Simulation summary

crystal  space group  system  functional  remark  top optical phonon [cm⁻¹]  experimental value
tin magnesium oxide (SnMg₃O₄)  #115  -  AM05  without LO-TO splitting  600  -
K2NiF4-type strontium orthotitanate  -  +1.5% biaxial strain in the (110) plane  PBEsol  without LO-TO splitting  548  unstrained Sr2TiO4 (I4/mmm): highest zone-centre phonon 578 cm⁻¹ (powder, Raman)
Sc2InSe  R3m  -  HSE06  without LO-TO splitting  270  -
S₂Sb₂Te  #166  -  rev-vdW-DF2  without LO-TO splitting  249  -
chalcopyrite copper gallium selenide  -  -  HISS  without LO-TO splitting  257  highest zone-centre phonon 257 cm⁻¹ (polarised infrared reflectivity)
C₂SiZr  #156  at 10 GPa  SOGGA11  without LO-TO splitting  825  -
calcium lead telluride (CaPb₂Te₃)  #71  -  PET-OMat-S (machine-learned potential)  without LO-TO splitting  155  -
Al₂AsIn₂PSb₂  #8  -  HSE06  without LO-TO splitting  355  -
ordered ZnSe₀.₅Te₀.₅  #122  -  PBEsol  without LO-TO splitting  214  -
MgCd4S5  I-4  -  PBEsol  without LO-TO splitting  337  -
gallium tin oxide (GaSnO₃)  #162  -  r2SCAN  without LO-TO splitting  684  -
hafnium titanium niobium nitride (Hf₂Ti₃NbN₆)  #187  -  PET-OMAD-S (machine-learned potential)  without LO-TO splitting  693  -
S₃TeWZr  #156  -  rVV10  without LO-TO splitting  349  -
HgO (mercury oxide)  #154  -  HSE06+D3  without LO-TO splitting  628  -
I₄RbSTa  #5  on the lattice of RbTaSBr4  r2SCAN+D3(BJ)  without LO-TO splitting  486  -
D03-ordered triiron aluminide  -  -1% biaxial strain in the (001) plane  HSE06  doubtful: the run may have ended in a false, metastable or unconverged electronic or spin state; without LO-TO splitting  322  -
V2Cu  Fmmm  -  r2SCAN+SOC  without LO-TO splitting  310  -
ordered Rb₀.₅Cs₂.₅P  #156  -  PBEsol  without LO-TO splitting  147  -
ordered Ba₀.₂₅Sr₀.₇₅O  #221  at 6 GPa  r2SCAN  without LO-TO splitting  326  -
rock-salt TiC  Fm-3m  +0.75% uniaxial strain along [001]  r2SCAN  without LO-TO splitting  511  -
Hg₅MgSe₄Te₂  #156  +2% biaxial strain in the (0001) plane  r2SCAN  without LO-TO splitting  237  -
TiAl3-type InPd₃  #139  +2% biaxial strain in the (110) plane  r2SCAN  without LO-TO splitting  188  -
chalcopyrite ZnSnP2  I-42d  +0.8% biaxial strain in the (100) plane  r2SCAN  without LO-TO splitting  352  -
CrP₂ (chromium diphosphide)  #194  -  PBEsol  without LO-TO splitting  601  -